Computed values

PBEsol gives K2Na3CuSb2 [R3m] an energy of formation of -0.34 eV per atom.
LDA predicts that a (112̄0)-oriented rhombohedral Al₃BAs₄ surface [R3m] (3.8 Å thick film) has a mean distance to the nearest neighbour of 2.229 Å, a distance between the film's outermost nuclei of 2.631 Å and a shortest distance between two atoms of 1.961 Å.
HSE06 gives the (010) surface of CsNC [Amm2] (8.6 Å film) an ionization potential of 6.73 eV.
As measured, ZnF2 (P42/mnm) has a volume of 11.56 Å³/atom (293 K, diffraction). PBEsol predicts that rutile-type ZnF₂ has a volume of 11.6 Å³ per atom.
PBEsol predicts that the (112̄0) surface of rhombohedral cesium niobium fluoride (CsNbF₆) [R3̄] (12.0 Å thick film) has an electron affinity of 4.02 eV.
SevenNet-0 (machine-learned potential) gives the (010) surface of InGaAl2N4 [Cm] (8.1 Å film) a surface energy of 1.52 J/m².
LDA gives the (010) surface of orthorhombic platinum palladium silicide (PtPdSi₂) [Pmc2₁] (5.9 Å thick film) a mean distance to the nearest neighbour of 2.348 Å, a distance between the film's outermost nuclei of 4.609 Å and a shortest distance between two atoms of 2.317 Å.
PBEsol predicts that Ga incorporated on the W sublattice (Ga_W) (next to 3 S and 3 Te) in rhombohedral ordered WS₁.₅Te₀.₅ [R3m] (1 of 8 replaced) (remark: doubtful) has a net spin moment of the cell of 0.057 μB and a largest spin moment on one atom of 0.025 μB.
MACE-MPA-0 (machine-learned potential) gives orthorhombic In₂AlPAs₂ [Imm2] an energy of formation of -0.33 eV per atom.
HSE06@PBE predicts that an ultrathin sheet of monoclinic Bi₂In₂As₃Br₃ [Cm] (1-layer-thick film) (remark: doubtful) has an electron affinity of 4.70 eV.
r2SCAN+rVV10 predicts that orthorhombic intermetallic Ti₄TaMo₂Al₉ [Pmmm] (remark: doubtful: it includes the strain energy of another functional's geometry) has an energy of formation of -0.35 eV per atom.
optB86b-vdW gives the (010) surface of IrPtGeSi [Pmn21] (11.0 Å film) a density of states within about 0.2 eV of the Fermi level of 0.556 states/eV per atom.